Crystal & Symmetry & Case & Theory & Remark & Result & observed \\
\hline
am-InGaZnO4 & - & O atom (bonded to 2 Ga and 1 Zn; 2.85 Å from the defect) at interstitial H (charge -1; as H on metal; nearest metals Ga at 1.9 Å, In at 1.9 Å, Ga at 3.2 Å, Ga at 3.2 Å and Ga at 3.4 Å) & HSE06 on r2SCAN geometries & such values missed their lab check; a learned potential made the glass; usually not the lowest form at this charge; includes a lasting rearrangement of the glass & ¹⁷O quadrupole coupling constant (C_Q) 4.60 MHz & - \\
diamond cubic Si & Fd-3m & Pt on Si's site next to interstitial H, charge -1, C1 but nearly Cs symmetry & PBEsol at r2SCAN's lattice & the ground state's spin is unsure & H–Pt bond length at the defect (64-site supercell, single k-point) 1.636 angstrom & - \\
amorphous HfSiO4 & - & one N2 molecule, at one cell's lowest site, centred 2.97 Å from the nearest atom of the undisturbed glass, closest contact N to Hf 2.65 Å & r2SCAN on r2SCAN+rVV10 geometries & not checked against measurements; a learned potential made the glass & energy of solution from the gas phase (negative if energetically favourable) -0.12 eV & - \\
GaAs(110), with one OH on each top Ga and one H on each top As & - & etch step *Ga + *OH + HI(g) → *Ga-I + H2O(g) (HI turning OH into H2O), 1.35 nm² cell & transition-state theory on r2SCAN+rVV10 & not checked against measurements; a higher saddle may lie on the way; the saddle covers only a later part of the step; the surface is metastable, as it has a lower form & log k (k in s⁻¹) for barrier crossing from the initial state at 25 °C 10.4; log k (k in s⁻¹) for barrier crossing from the initial state at 250 °C 11.2; log k (k in s⁻¹) for barrier crossing from the initial state at 600 °C 11.6 & - \\
restructured amorphous SiO2 bearing OH groups, of which 1.4 per nm² have been replaced with chlorine & - & 1.45 nm² cell & r2SCAN+rVV10 & one patch of a glass that a learned potential made & mean Bader charge before modification of surface Si bonded to 1 Cl of the added atoms 3.35 e; final-state mean Bader charge of surface silicon bonded to 1 added Cl 3.29 e; mean interatomic distance, prior to modification, along the Si–O back bonds that stay intact, for surface Si binding 1 added Cl 1.630 angstrom; post-modification average Si–O back-bond distance (unbroken bonds) at surface Si sites with 1 added Cl 1.625 angstrom & - \\
defective α-AlF3(01-12) surface with one AlF3 added as an ad-unit & - & ligand transfer F* + SiCl2(CH3)2 → Cl* + SiFCl(CH3)2, which hands Cl to the added Al atom (originally bonded to 5 F), 1.92 nm² cell & r2SCAN+rVV10 & - & r(Cl-Al) at the TS, bond formed 2.23 angstrom; r(Si-F) at the TS, bond formed 1.85 angstrom; interatomic Si-Cl distance in the activated complex (bond cleaved by the reaction) 2.53 angstrom; interatomic F-Al distance in the activated complex (bond cleaved by the reaction) 1.84 angstrom; lower bound on the imaginary-mode wavenumber of the transition state 87 cm⁻¹ & - \\
nickel monoaluminide (NiAl) & Pm-3m & step along [011] on the Al-ended (100) surface, unreconstructed, one layer high, from the vicinal (6 -1 1) surface with terraces 12.2 Å wide, lowest-energy edge termination in PBEsol at midway chemical potentials, whose least coordinated atom is Al with 7 neighbours, with 1 fewer Al atom per period than the crystal and its terraces would have & RPBE on rescaled PBEsol geometries & such dipoles came out smaller than the few measured ones & dipole moment per step-edge period μ_step (positive for a work function decrease) -0.185 D & - \\
gas-phase dissociative ionization e⁻ + In(iPr)3 → In(iPr)2⁺ + iPr + 2 e⁻ & - & - & PBE0-D3(BJ)//ωB97X-D3(BJ) & not checked against measurements & thermodynamic threshold energy at 0 K 7.58 eV & - \\
gas-phase dissociative ionization e⁻ + TMDSO → CH3SiHOSiH(CH3)2⁺ (rearranged) + CH3 + 2 e⁻ & - & parent molecule: 1,1,3,3-tetramethyldisiloxane & CCSD(T)//ωB97X-D3(BJ) & not checked against measurements & thermodynamic threshold energy at 0 K 10.18 eV & - \\
a-In-Zn-O (cation ratio In:Zn = 1:3) & - & O atom (bonded to 1 In and 3 Zn; 2.95 Å from the defect) at an O vacancy holding one H (charge -1; as H on metal; the missing O was bonded to 4 Zn; nearest metals Zn at 1.3 Å, Zn at 1.7 Å, Zn at 1.7 Å, Zn at 2.8 Å and In at 3.3 Å) & r²SCAN & such values missed their lab check; a learned potential made the glass; it may ionize in a larger cell; metals trap two of the electrons, and in HSE06 such forms are almost never as stable as charge +1; includes a lasting rearrangement of the glass & ¹⁷O quadrupole coupling constant (C_Q) -1.40 MHz; asymmetry η_Q of the quadrupole coupling tensor 0.88 & - \\
θ-CuAl2 (-8 -3 1)/(4 1 1) 52° asymmetric GB & - & - & r²SCAN & - & excess volume divided by interface area, δV 0.01 angstrom; minimum Al-Al distance 2.59 angstrom; nearest-neighbour Al–Cu spacing (minimum) 2.37 angstrom; minimum Cu-Cu distance 2.38 angstrom & - \\
a shorted capacitor of wurtzite AlN (0001) between Ir(001) electrodes & - & 8 cation planes thick, fcc Ir strained to fit the film, abrupt single-domain model & HSE06 band edges on the r2SCAN+rVV10 line-up & this method missed its lab check & electron injection barrier at the electrode from which the polarization points away 3.21 eV; electron barrier height for polarization directed toward the interface 3.76 eV; hole SBH at the interface on the tail side of the polarization vector 2.48 eV; E_F − E_V at the interface that the polarisation points towards 1.93 eV & - \\
N_O in a stack of (010)-oriented m-ZrO2 between (001)-oriented TiN electrodes with an O excess of 5.5 nm⁻² & - & 0.7 Å from the electrode's outer plane at interface 1, at a site bonded to 1 Ti + 2 Zr, 9.2×10¹³ per cm² & HSE06 & one site in one model; the defect moves or rebonds away from this site; includes another atom's leaving its site; includes a wider rearrangement of the stack; only its sign was checked against measurements & electron Schottky barrier shift (positive if the effective work function rises) 0.03 eV & - \\
2H-WS2 (P63/mmc) with V on 12.5% of the W sites (2.3×10²¹ cm⁻³) & - & bulk layered crystal, periodic array of neutral dopants, at the undoped r2SCAN+rVV10 lattice, no spin-orbit coupling & LAK on r2SCAN+rVV10 geometries & not checked against measurements & depth of E_F below the valence-band edge for rigid undoped-host bands with the same hole count 0.759 eV; DOS at the Fermi level in the rigid-band approximation (undoped host, same hole density) 9.1e+21 per eV per cm³ & - \\
aqueous-phase water attack that cleaves the Si-C bond of a low-k carbon-doped oxide model (the SiF3-CH3 cluster) & - & 1 further explicit water, in pure water, associative path & ωB97M-V/C-PCM//B3LYP-D4 & this method missed its lab check; a lower path may exist & ΔG‡ at 25 °C (maximum rise in G from the reactants or any prior minimum) 184.9 kJ mol⁻¹; common logarithm of the transition-state theory (TST) rate per bond per second in pure water at 25 °C -19.6 & - \\
anatase TiO2 with 2 In for Ti and 1 O vacancy in 12 formula units & - & lowest arrangement found, stress-free, space group P1 & r2SCAN+rVV10 & not checked against measurements & effective coordination number of In 5.8; largest In displacement magnitude u_max from ideal positions 0.19 angstrom; largest O displacement magnitude u_max from ideal positions 0.62 angstrom & - \\
silicon dangling bond backed by one germanium, one oxygen and one silicon atom near the interface of HfO2/SiO2 on Si0.5Ge0.5(001) strained to the silicon lattice & - & 0.7 Å into the Si0.5Ge0.5 from interface 1, the upper (001) face of Si0.5Ge0.5 against SiO2, total charge 0, reaction: Si• + HF → Si-F + H & r2SCAN+rVV10 + transition-state theory with a kT/h prefactor & one path at one site in one model; the released atom ends up bonded, not free; not checked against measurements & log10 of the ZPE-corrected forward rate constant in s⁻¹ at 125 °C 1.9; log10 of the ZPE-corrected forward rate constant in s⁻¹ at 400 °C 6.7; base-10 logarithm of the reverse rate constant (s⁻¹) including zero-point energy at 125 °C -8.6; base-10 logarithm of the reverse rate constant (s⁻¹) including zero-point energy at 400 °C 0.4 & - \\
AuScGe & P63mc & - & r²SCAN & - & cell length a 4.324 angstrom; c-axis lattice parameter 6.913 angstrom & a = 4.308 Å (Guinier powder X-ray diffraction) \\
GeSi3 & P-4m2 & Pd_Ge, an ordered alloy & HSE06 & - & nearest-neighbour Pd–Si distance, charge state +1 2.36 angstrom; off-centre displacement of the Pd atom at charge +1 0.06 angstrom; nearest-neighbour Pd–Si distance, charge state 0 2.35 angstrom; off-centre displacement of the Pd atom at charge 0 0.05 angstrom; nearest-neighbour Pd–Si distance, charge state -1 2.33 angstrom; off-centre displacement of the Pd atom at charge -1 0.03 angstrom & - \\
180° DW on (110) in tetragonal KNbO3 & - & at -2% biaxial strain across the polar axis & r2SCAN+rVV10 & not checked against measurements; the path didn't fully converge & energy barrier for domain-wall motion by one step, per unit area 113.1 mJ/m² & - \\
gas-phase reaction Zn(iPr-amd)(C2H5) → Zn(C2H5) + iPr-amd & - & iPr-amd: N,N'-diisopropylacetamidinate & a collision-limit estimate on PBE0-D3(BJ) with Lindemann falloff & not checked against measurements & common logarithm of an upper bound to k in s⁻¹ at 300 °C, N2 bath gas at 100 Pa -11.3 & - \\
HfO2 & Pca21 & Gd on Hf's site & DD-RSH-CAM & a further charge may be stable; this method missed its lab check & maximum stable charge state, q_max 1 e; lowest stable charge state -1 e & - \\
gas-phase dissociative ionization e⁻ + ZnEt2(OMe2) → ZnEt(OMe2)⁺ + C2H5 + 2 e⁻ & - & - & B2GP-PLYP-D3(BJ)//ωB97X-D3(BJ) & not checked against measurements & thermodynamic threshold energy at 0 K 7.90 eV & - \\
CH2NH(ads) → CH2(ads) + NH(ads) on ε-TaN(10-11) (N termination) & - & - & harmonic transition-state theory on optB88-vdW//rev-vdW-DF2 & the same calculation in rev-vdW-DF2 missed its lab check on barriers & log10(k_1/s⁻¹), forward step, T = 200 °C 0.1; log10(k_1/s⁻¹), forward step, T = 300 °C 2.4; log10(k_1/s⁻¹), forward step, T = 400 °C 4.1; log10 of the backward rate constant in site⁻¹ s⁻¹ at 300 °C and unit coverages -6.0; base-10 logarithm of the reactive sticking coefficient at 300 °C 0.0 & - \\
reactant complex of the gas-phase protolysis Ir(acac)3 + HCl → Ir(acac)2Cl + Hacac & - & singlet; Hacac: acetylacetone (enol), acac: acetylacetonate & PBE0-D3(BJ)//ωB97X-D3(BJ) & not checked against measurements & enthalpy relative to the separated reactants at 298 K -36.5 kJ mol⁻¹ & - \\
zinc-blende SiGe & - & V_Ge, an ordered alloy, charge -3, spin 1/2, about C2v symmetry, nucleus: Ge with 4 Si at 2.40 to 2.43 Å, 6.51 Å from the atom with the most spin, mean of 2 alike & DD-PBE0 on HSE06 geometries & a lower, rearranged state exists; the state is in doubt; the isotropic part lacks core polarization & isotropic ⁷³Ge hyperfine constant -4.13 MHz; anisotropic ⁷³Ge hyperfine coupling constant b (A∥ = a + 2b) -0.94 MHz & - \\
reaction Ru(C6H6)(chd)* + O* → Ru(cyclo[CH2CHCHCHCHCH])(C6H6)* + OH* on Ru(0001) & - & chd: 1,3-cyclohexadiene & optB88-vdW//rev-vdW-DF2 & this method puts whole depositions too far uphill & reaction energy E_rxn, non-interacting separate adsorbates -1.62 eV & - \\
isolated Al⁰–Sb⁰ atom pair & - & lowest electronic state found, head-on collision, by centre-of-mass energy & scalar-relativistic MP2 & not checked against measurements & r_min at 1000 eV 0.541 angstrom & - \\
gaseous Y(SMe)3⁺ & - & doublet, cation of: tris(methanethiolato)yttrium & ωB97X-D3(BJ) & - & distance from the Y centre to the nearest ligand S atom 2.454 angstrom; max. central atom-ligand distance d(Y-S) 2.568 angstrom; smallest sulfur–yttrium–sulfur angle 68 deg; widest angle at yttrium between two Y–S bonds 131 deg & - \\
molybdenum monophosphide (MoP) & P-6m2 & free-standing 1.12 nm thick (10-10) film, 8 atomic layers, unlike faces with the top one P-terminated, with 9.7 F atoms/nm² adsorbed in an ordered layer on the top face & r²SCAN & not checked against measurements & energy of adsorption per fluorine atom from 1/2 F2, negative when bound, neglecting zero-point vibrations -3.32 eV & - \\
reaction Al(N(CH3)2)2(EtCp)* → Al(N(CH3)2)(EtCp)* + N(CH3)2* on Al/Ir-terminated IrAl(110) & - & - & r2SCAN+rVV10//rev-vdW-DF2 & this method puts whole depositions too far uphill & reaction energy E_rxn, non-interacting separate adsorbates -0.01 eV & - \\
Cl–H bond scission in adsorbed HCl to give adatoms on nitrogen-precovered Mo(110) (8.0 N atoms/nm²) & - & 1.12 nm² cell & RPBE//rev-vdW-DF2 & - & reverse E_a relative to isolated adsorbed products 1.47 eV & - \\